GGA-PBEsol predicts that orthorhombic Ru5CoSi2Ge (Amm2) has a D(E) averaged from about 0.2 eV below to about 0.2 eV above EF of 0.877 states/eV per atom, a spin polarisation near the Fermi level of 12.75 % and a maximum spin magnetic moment on a single atom of 0.759 μ_B.

In the lab, GaP (P63mc) shows a = 3.839, c = 6.34 Å (nanostructure, powder X-ray diffraction). In the lab, unstrained GaP (zinc blende, F-43m) shows a density of 4.1 g/cm³ (direct measurement). GGA-PBEsol gives wurtzite GaP (P63mc) (-0.5% uniaxial strain along [11-20]) a lattice parameter a of 3.830 Å, a cell length c of 6.319 Å, a D_calc of 4.179 g cm⁻³, a mean nearest-neighbor separation of 2.347 Å, a shortest center-to-vertex distance in the P coordination polyhedron of 2.347 Å and a longest P bond length in the first coordination shell of 2.360 Å.